| Crystal | Symmetry | Case | Functional | Remark | Result | experimental value |
|---|---|---|---|---|---|---|
| ZrAuZn₄ | P6/mmm | - | SevenNet-0 (machine-learned potential) | - | bulk elastic modulus 114 GPa | - |
| CdZn₃S₂Se₂ | R3m | - | LDA | - | formation energy -0.72 eV/atom | - |
| B3 ZnO | - | uniaxial [001] strain of -2.4% | Tersoff (force field) | - | strain energy 1.648 meV/atom; stress along the uniaxial loading direction (positive for tension) -1.585 GPa | - |
| CdHgTe₂ | Pmn2₁ | - | TASK | - | calculated energy gap 0.77 eV | - |
| CdAuSn | F4̄3m | in the unit cell of AgAuSn | r²SCAN | - | minimum optical phonon frequency ω_min at the Γ point (imaginary modes negative) 122.0 cm^-1; electron-phonon coupling strength λ 0.358; electron mean free path at 300 K 16.90 nm | - |
| BaCdCu2P2 | P-3m1 | - | PBEsol | - | formation energy -0.43 eV/atom | - |
| CuC₂NH₂Br | P1̄ | - | r²SCAN+D4 | - | volume 13.4 Å3/atom | volume 13.89 Å³/atom (120 K, diffraction) |
| Sn₆STe₅ | P3̄m1 | at 2 gigapascals | PBEsol | - | minimum optical phonon frequency ω_min at the Γ point (imaginary modes negative) 34.18 cm^-1 | - |
| ScAlO3 | P21/m | - | PBEsol | - | GH 72.47 GPa; Young's modulus (Voigt–Reuss–Hill average) 188.1 GPa; Hill-averaged Poisson ratio 0.298; vL (polycrystal) 8.650 km/s; transverse elastic wave velocity in the polycrystal 4.642 km/s | ScAlO3 (Pnma): transverse speed of sound 4.86 km/s (polycrystal, bulk density 4.15 g/cm3); ScAlO3 (perovskite, Pnma): shear modulus 140 GPa (isotropic aggregate value), longitudinal speed of sound 10.08 km/s (isotropic aggregate) |
| PdNiSi2 | Pmn21 | - | r²SCAN | - | volume 13.4 Å3/atom | - |
| Na₂AgBr₃ | I4/mmm | - | HSE06 | - | calculated energy gap 3.00 eV | - |
| TaMoIr₂ | Cmmm | - | AM05 | doubtful: it includes the strain energy of another functional's geometry | formation energy -0.44 eV/atom | - |